GGA-PBEsol run on Ti₂RuFeO₆ [#146], -0.75% uniaxial strain parallel to [112̄0] finished: lattice constant c = 14.52 Å, density = 6.059 g/cm³, mean distance to the nearest neighbour = 1.933 Å, shortest distance from Ru to its first shell of neighbours = 2.030 Å, longest distance from Ru to its first shell of neighbours = 2.086 Å, mean transverse strain = 0.310 %
MACE-MPA-0 (machine-learned potential) run on BaVO₂S [#25], +1.5% uniaxial strain parallel to [010] (remark: doubtful: it relaxed to a cell whose proportions differ from the given one's by over 8%) finished: energy relative to the unstrained cell = 1.599 meV/atom, uniaxial stress, positive in tension = 1.811 GPa
r²SCAN run on PdAu₂In [#156], 8 GPa finished: volume = 17 Å³/atom
DFT-LDA run on α-SnO finished: volume = 17 Å³/atom; vs experimental value: volume 17.46 Å³/atom (diffraction)
r²SCAN run on NbMoCN [R3m] finished: density of states within about 0.2 eV of the Fermi level = 0.372 states/eV per atom, mean Fermi velocity = 5.382 10⁵ m/s
GGA-PBEsol run on Li2PbSi [P63/mmc], at 1 GPa (remark: doubtful) finished: density of states within about 0.2 eV of the Fermi level = 0.355 states/eV per atom
GGA-PBE run on cubic SrTiO3 [Pm-3m] finished: bulk modulus = 180 GPa; vs experimental value: bulk modulus 176 GPa (tausonite, powder, isothermal, static compression)
WC run on Sn2SSe [P4/mmm], +1.6% uniaxial strain along [100] finished: volume = 26 Å³/atom
rSCAN run on Sn3SiO8 [Immm], +2.25% biaxial strain in the (001) plane, other dimensions held finished: hole mass (harmonic mean over directions) = 1.505 m_e
GGA-PBE run on Ta3S4 [C2/m], +2% uniaxial strain along [100] finished: lattice constant a = 13.85 Å, lattice constant b = 3.230 Å, lattice constant c = 6.051 Å, density = 9.014 g/cm³, mean distance to the nearest neighbour = 2.487 Å, shortest distance from Ta to its first shell of neighbours = 2.461 Å
GGA-PBE run on AgCuIn [#74] finished: computed band gap = 0.0 eV
MACE-MPA-0 (machine-learned potential) run on AlIn₅As₆ [#8], -3% uniaxial strain parallel to [010] finished: energy relative to the unstrained cell = 5.275 meV/atom, uniaxial stress, positive in tension = -1.987 GPa
GGA-PBE run on Al4B4Sb5As3 [P3m1] finished: density = 4.683 g/cm³, mean distance to the nearest neighbour = 2.347 Å, lattice constant a = 3.905 Å, lattice constant c = 26.43 Å, mean distance from the Sb site to its 4 nearest neighbours = 2.468 Å
GGA-PBEsol run on ZrCo2 [Fd-3m] finished: lattice constant a = 6.798 Å, density = 8.842 g/cm³, mean distance to the nearest neighbour = 2.542 Å; vs experimental value: a = 6.96 Å (polycrystal, X-ray diffraction at room temperature), density 8.46 g/cm³
GGA-PBEsol run on ScBN2 [Cm], +0.8% biaxial strain in the (100) plane finished: lattice constant a = 24.00 Å, lattice constant b = 2.829 Å, lattice constant c = 4.506 Å, density = 3.643 g/cm³, mean distance to the nearest neighbour = 1.708 Å, shortest distance from N to its first shell of neighbours = 1.415 Å
PET-OMat-S+D3(BJ) (machine-learned potential) run on MgSiN2 [P3m1] finished: elastic constant C44 = 65.07 GPa